{"compound": "H2 O6 P2 Zr1", "space_group": "#147", "method": "r²SCAN+rVV10", "CBM effective mass [mₑ]": 1.30}
{"compound": "Fe1 Pt1 Rh1 Ti1", "space_group": "#119", "method": "r2SCAN meta-GGA", "5d-projected electron count per Pt site in the occupied bands": 8.9, "band center ε_5d − EF of occupied Pt states [eV]": -4.01}
{"compound": "Ce3Pd3Bi4", "space_group": "I-43d", "method": "r²SCAN+rVV10", "μ_0M_s [T]": 0.037, "spin polarisation at the Fermi level [%]": 13}
{"compound": "TlInS2-III", "space_group": "P63/mmc", "experiment": "TlInS2 (C2/c): refractive index = 2.58 (at 1100 nm, in the basal plane, 300 K, reflection and transmission)", "method": "r²SCAN shifted to the HSE06 gap", "ordinary refractive index at 589 nm": 3.18, "index of refraction for c-polarized light (589 nm)": 3.74}
{"compound": "Al1 Ca1 Pd3", "space_group": "#8", "method": "r2SCAN meta-GGA", "width of the energy range where the principal components of Re ε differ in sign [eV]": 0.00, "interband ε2 averaged over 800–2500 nm": 34}
{"compound": "Ca1 Ge1 Ni1 Si2", "space_group": "#107", "method": "r2SCAN meta-GGA", "rigidity modulus [GPa]": 52.3, "Young's modulus of elasticity [GPa]": 133, "Poisson ratio": 0.27, "ρ_calc [g cm⁻³]": 4.56, "bulk modulus under hydrostatic loading [GPa]": 97.8, "universal elastic anisotropy index": 0.12}
{"compound": "Au3 Ba2 In4 Mg1", "space_group": "#115", "method": "r2SCAN meta-GGA", "density of states at the Fermi level [per eV per atom]": 0.57}
{"compound": "AgTi4(PO4)6", "space_group": "P-1", "method": "r2SCAN meta-GGA", "DOS effective mass md* of the conduction band [mₑ]": 2.5, "CB effective density of states at 300 K [cm^-3]": 9.6e+19, "spacing of the two lowest conduction bands in the spin channel of the CBM [eV]": 2.80, "energy distance to the bottom of the conduction band of opposite spin [eV]": 2.87, "effective mass of holes [mₑ]": 3.8, "DOS effective mass m*_DOS (holes) [mₑ]": 3.6}